Computed values

DFT-PBEsol gives intermetallic Ag2Cu3NiSn2 in Amm2, No. 38 (+1% (001) biaxial strain) a cell length a of 4.413 Å, a b lattice parameter of 5.566 Å, a lattice parameter c of 9.914 Å, a theoretical density of 9.581 g cm⁻³, a mean nearest-neighbour (NN) spacing of 2.670 Å and a smallest first-neighbour distance of nickel of 2.661 Å. DFT-PBE predicts that Hf2VCN2 in Immm (+1.2% biaxial strain in the (001) plane) (remark: doubtful) has a cell length a of 3.230 Å, a b lattice parameter of 4.443 Å, a lattice parameter c of 9.422 Å, a theoretical density of 11.00 g cm⁻³, a mean nearest-neighbour (NN) spacing of 2.221 Å and a smallest first-neighbour distance of nitrogen of 2.221 Å. DFT-PBE predicts that hafnium zirconium niobium oxide (HfZr2Nb2O10) in R-3m, No. 166 (+2% (0001) biaxial strain) has a cell length a of 3.648 Å, a lattice parameter c of 42.77 Å, a theoretical density of 7.142 g cm⁻³, a mean nearest-neighbour (NN) spacing of 2.164 Å, a smallest first-neighbour distance of oxygen of 2.126 Å and a longest center-to-vertex distance in the O coordination polyhedron of 2.587 Å. DFT-PBE predicts that tin germanide (SnGe13) in Cm, No. 8 (-2% (010) biaxial strain) has a cell length a of 17.58 Å, a b lattice parameter of 4.174 Å, a lattice parameter c of 9.890 Å, a theoretical density of 5.243 g cm⁻³, a mean nearest-neighbour (NN) spacing of 2.474 Å and a smallest first-neighbour distance of tin of 2.604 Å. DFT-PBEsol predicts that Ga5Al3N8 in P3m1 (+0.5% uniaxial strain along [1-100]) has a cell length a of 3.166 Å, a lattice parameter c of 20.45 Å, a theoretical density of 5.085 g cm⁻³, a mean nearest-neighbour (NN) spacing of 1.918 Å, a smallest first-neighbour distance of aluminum of 1.897 Å and a longest center-to-vertex distance in the Al coordination polyhedron of 1.917 Å. DFT-PBEsol gives SrHfO3 in P4/mbm a cell length a of 5.719 Å, a lattice parameter c of 4.141 Å, a theoretical density of 7.702 g cm⁻³, a mean nearest-neighbour (NN) spacing of 2.177 Å, a smallest first-neighbour distance of oxygen of 2.070 Å and a longest center-to-vertex distance in the O coordination polyhedron of 2.071 Å. Measurements on SrHfO3 (perovskite) find a density of 7.74 g/cm³ (from unit-cell volume). DFT-PBEsol gives GeSi5N8 in I-4 (-0.8% biaxial strain in the (001) plane) a cell length a of 6.448 Å, a lattice parameter c of 6.605 Å, a theoretical density of 3.931 g cm⁻³, a mean nearest-neighbour (NN) spacing of 1.745 Å, a smallest first-neighbour distance of silicon of 1.728 Å and a longest center-to-vertex distance in the Si coordination polyhedron of 1.760 Å. DFT-PBE gives In2Al2As2SbP in Pm, No. 6 (-2% (100) biaxial strain) a cell length a of 6.131 Å, a b lattice parameter of 4.166 Å, a lattice parameter c of 8.340 Å, a theoretical density of 4.570 g cm⁻³, a mean nearest-neighbour (NN) spacing of 2.509 Å and a smallest first-neighbour distance of phosphorus of 2.400 Å. DFT-r2SCAN predicts that ruthenium iridium oxide (Ru3IrO8) in C2/m, No. 12 has a cell length a of 8.973 Å, a b lattice parameter of 6.266 Å, a lattice parameter c of 4.485 Å, a theoretical density of 8.210 g cm⁻³, a mean nearest-neighbour (NN) spacing of 1.944 Å and a β (conventional cell) of 90.03 deg. DFT-PBEsol gives hafnium titanate (HfTiO4) in C2/m, No. 12 (+3% strain applied along the [010] axis) a cell length a of 10.67 Å, a b lattice parameter of 4.036 Å, a lattice parameter c of 7.670 Å, a theoretical density of 6.246 g cm⁻³, a mean nearest-neighbour (NN) spacing of 1.940 Å and a smallest first-neighbour distance of titanium of 1.864 Å. In experiments on unstrained HfTiO4 (Pbcn), the density is 7.21 g/cm³. DFT-PBEsol gives tantalum gallium phosphide (TaGaP) in P-62m, No. 189 a cell length a of 6.915 Å, a lattice parameter c of 3.345 Å, a theoretical density of 10.13 g cm⁻³, a mean nearest-neighbour (NN) spacing of 2.586 Å, a smallest first-neighbour distance of phosphorus of 2.525 Å and a longest center-to-vertex distance in the P coordination polyhedron of 2.711 Å. DFT-PBEsol gives In3P2As in P3m1, No. 156 a cell length a of 4.206 Å, a lattice parameter c of 10.30 Å, a theoretical density of 5.063 g cm⁻³ and a mean nearest-neighbour (NN) spacing of 2.559 Å. DFT-PBE gives D023 ZrAl3 in I4/mmm a cell length a of 4.013 Å, a lattice parameter c of 17.35 Å, a theoretical density of 4.092 g cm⁻³ and a mean nearest-neighbour (NN) spacing of 2.839 Å. As measured, it has a = 4.01, c = 17.29 Å (ZrAl3 type (D0_23)) and a density of 4.1 g/cm³ (tetragonal). DFT-PBE predicts that HFeSe2 in Pnnm, No. 58 (+2% (001) biaxial strain) has a cell length a of 5.385 Å, a b lattice parameter of 6.025 Å, a lattice parameter c of 3.624 Å, a theoretical density of 6.067 g cm⁻³, a mean nearest-neighbour (NN) spacing of 1.899 Å and a smallest first-neighbour distance of iron of 2.416 Å. DFT-r2SCAN predicts that intermetallic Mg2Cu in Fddd, No. 70 has a cell length a of 5.203 Å, a b lattice parameter of 8.949 Å, a lattice parameter c of 18.21 Å, a theoretical density of 3.514 g cm⁻³, a mean nearest-neighbour (NN) spacing of 2.659 Å and a smallest first-neighbour distance of magnesium of 2.687 Å. In the lab, it shows a = 9.07 Å (oF48, on the paper's own axes). DFT-r2SCAN gives intermetallic Ag2CuSn in P3m1, No. 156 (under 8 GPa pressure) a cell length a of 2.980 Å, a lattice parameter c of 26.27 Å, a theoretical density of 9.811 g cm⁻³ and a mean nearest-neighbour (NN) spacing of 2.695 Å. DFT-PBE gives NaFe2O3 in P-3m1 (remark: not the ground state) a cell length a of 3.069 Å, a lattice parameter c of 7.889 Å, a theoretical density of 4.714 g cm⁻³, a mean nearest-neighbour (NN) spacing of 2.136 Å, a smallest first-neighbour distance of sodium of 2.401 Å and a longest center-to-vertex distance in the Na coordination polyhedron of 2.401 Å. As measured, it has a = 3.047, c = 7.778 Å (diffraction). DFT-PBE predicts that yttrium scandium gallium nitride (YScGaN3) in P3m1, No. 156 (-3% (0001) biaxial strain) has a cell length a of 3.170 Å, a lattice parameter c of 7.892 Å, a theoretical density of 5.939 g cm⁻³, a mean nearest-neighbour (NN) spacing of 2.227 Å, a smallest first-neighbour distance of yttrium of 2.340 Å and a longest center-to-vertex distance in the Y coordination polyhedron of 2.343 Å. DFT-PBE gives intermetallic FeNi5 in P-3m1, No. 164 a cell length a of 2.495 Å, a lattice parameter c of 12.26 Å, a theoretical density of 8.776 g cm⁻³, a mean nearest-neighbour (NN) spacing of 2.490 Å, a smallest first-neighbour distance of iron of 2.495 Å and a longest center-to-vertex distance in the Fe coordination polyhedron of 2.507 Å. DFT-PBE predicts that intermetallic Ti6Fe7Ga8Al8 in Fm-3m, No. 225 has a cell length a of 11.89 Å. DFT (LDA) predicts that Si3C2Ge in P3m1, No. 156 has a cell length a of 3.057 Å, a lattice parameter c of 18.91 Å, a theoretical density of 3.925 g cm⁻³ and a mean nearest-neighbour (NN) spacing of 2.033 Å. rev-vdW-DF2 predicts that lead zirconium titanium oxide (Pb3ZrTi2O9) in P4mm, No. 99 has a cell length a of 3.982 Å, a lattice parameter c of 12.63 Å, a theoretical density of 7.901 g cm⁻³ and a mean nearest-neighbour (NN) spacing of 2.058 Å. rev-vdW-DF2 gives AlB3N4 in Pmm2, No. 25 (under 2 GPa pressure) a cell length a of 2.640 Å, a b lattice parameter of 6.089 Å, a lattice parameter c of 4.711 Å, a theoretical density of 2.531 g cm⁻³, a mean nearest-neighbour (NN) spacing of 1.500 Å and a smallest first-neighbour distance of nitrogen of 1.366 Å. DFT-PBEsol predicts that cadmium zinc tungsten oxide (CdZnW2O8) in P2, No. 3 has a cell length a of 4.838 Å, a b lattice parameter of 5.843 Å, a lattice parameter c of 5.004 Å, a theoretical density of 7.907 g cm⁻³, a mean nearest-neighbour (NN) spacing of 1.895 Å and a β (conventional cell) of 91.02 deg.